| formula | space group | system | method | result | experimental value |
|---|---|---|---|---|---|
| OsSn2 | I4/mcm | -1.5% uniaxial strain along [100] | DFT-r2SCAN | c-axis length 5.786 angstrom; ρ 12.04 g/cm^3; mean nearest-neighbour distance 2.794 angstrom; smallest first-neighbour distance of osmium 2.794 angstrom; longest Os–neighbour distance in the first coordination sphere 2.894 angstrom; strain averaged over the two transverse directions 0.414 % | - |
| 2H-CuAlO2 | P63/mmc | +0.8% uniaxial strain along [11-20] | DFT-HSE06 | c-axis length 11.30 angstrom; ρ 5.066 g/cm^3; mean nearest-neighbour distance 1.876 angstrom; smallest first-neighbour distance of copper 1.866 angstrom; longest Cu–neighbour distance in the first coordination sphere 1.866 angstrom; strain averaged over the two transverse directions -0.120 % | unstrained CuAlO2 (P63/mmc): a = 2.863, c = 11.314 Å; unstrained CuAlO2 (rhombohedral, R-3m): density 5.104 g/cm³ (X-ray) |